GGA-PBEsol gives PdYMg (10-10) (P-62m) (thickness t = 12.8 Å) a surface formation energy of 1.26 J/m².
Measurements on Ti3Ga (P63/mmc) find a volume of 16.54 Å³/atom (diffraction). r2SCAN+rVV10+SOC gives Ti3Ga (Pmmn) a cell volume per atom of 16.1 Å^3/atom.
r²SCAN predicts that Ga2Ru4Sc3Hf3 (I4/mmm) has a transverse wave speed cT in a polycrystalline solid of 2.884 km s⁻¹ and a Debye temperature derived from elastic moduli of 370.2 K.
WC predicts that As substituting for Ge in Y4SiGeS2 (I-4m2) (1 in 4) (remark: doubtful: it includes the strain energy of another functional's geometry) has a substitution energy of -1.58 eV.
LDA gives Al7Mg2Ca3 (100) (C2/m) (thickness t = 4.6 Å) (remark: doubtful) a N(E) within ~0.2 eV of EF of 0.550 states/eV per atom.
r²SCAN gives the (010) surface of FeNb2O6 (C2/m) (3.7 Å film) a maximum site-projected spin moment of 3.434 Bohr magnetons.
GGA-PBEsol gives Ag2MgGeSe4 (100) (I-4) (thickness t = 5.9 Å) an electron affinity of 3.91 eV.
PET-MAD-S 1.6 (machine-learned potential) predicts that Au3CuIn (Pmmn) has a lowest zone-centre optic mode frequency (negative when imaginary) of 14.99 1/cm.
GGA-PBEsol predicts that V_Cu (q = 0) (next to 2 Ag, 5 Al and 5 Cu) in Al5Cu2Ag (Cm) (24-atom supercell, elemental reference states) has an energy of formation of 0.83 eV.
SCAN gives Sn2HfS6 (P-31m) a calculated min. direct gap of 1.212 eV.
HSE gives a neutral Cs-on-Rb antisite in CsRbHgTe (F-43m) (32-atom cell) an average outward displacement of the defect's nearest neighbors of 0.062 angstrom and a maximum host-atom displacement Δr_max of 0.070 angstrom.
HISS gives Au substituting for Pt in RhPtSi (F-43m) (1 in 8) a N(E) within ~0.4 eV of EF of 0.238 states/eV per atom.
HSE gives AlZn2MgCa (100) (I-4m2) (thickness t = 6.3 Å) (remark: doubtful: it includes the strain energy of another functional's geometry) a surface formation energy of 0.95 J/m².
PET-MAD-S 1.6 (machine-learned potential) gives a neutral Sc-on-In antisite (site 1 of 2) in YSc3In2N6 (P3m1) (48-atom cell, from the pure elements) an energy of formation of -4.38 eV.
r²SCAN predicts that a (010) film of Al2Ga3NP4 (about 8 Å thick, orientation given in the ordered crystal's axes, with antimony in place of the outermost phosphorus) has a valence band maximum below the vacuum level of 5.04 eV.
SG4 predicts that Sn_Ga (site 2 of 2) in Al2Ga3B3P8 (P222) (sublattice concentration 1/6) has a substitution energy of 1.54 eV.
GGA-PBEsol gives Li_i (q = 0) in MnRbI3 (P-1) (30-site supercell) (remark: doubtful) a cell spin magnetic moment of 0.483 Bohr magnetons and a maximum site-projected spin moment of 4.208 Bohr magnetons.
GGA-PBEsol predicts that Sb_As (site 3 of 4) in Al3Ga2In2As7 (Cm) (sublattice concentration 1/14) has a substitution energy of 0.69 eV.
HSEsol gives ZnHg2CdS4 (11-20) (P3m1) (thickness t = 10.1 Å) an electron affinity of 4.38 eV.
HSE gives Mo2Sb3 (100) (C2/m) (thickness t = 5.9 Å) a N(E) within ~0.2 eV of EF of 0.287 states/eV per atom.
r²SCAN predicts that Ga3Al2N2Sb2P (Cm) has a mean separation ⟨d⟩ between phosphorus and its 4 closest neighbors of 2.386 angstrom and a mean separation ⟨d⟩ between antimony and its 4 closest neighbors of 2.609 angstrom.
r²SCAN gives RhNbZr2 (110) (P4/mmm) (thickness t = 9.3 Å) a surface formation energy of 1.86 J/m².
HSE gives Se_Cl in YK3Cl6 (R-3) (sublattice concentration 1/24) a lattice parameter a of 7.878 angstrom, a lattice parameter c of 18.90 angstrom, an average distance from the dopant site to its nearest neighbor of 2.834 angstrom and a per-atom volume change ΔV/V0 of 1.047 %.
PET-OMat-S (machine-learned potential) gives V_Cd (q = 0) in Zn2CdMgO4 (Cmmm) (32-atom supercell, elemental reference states) an energy of formation of 3.45 eV.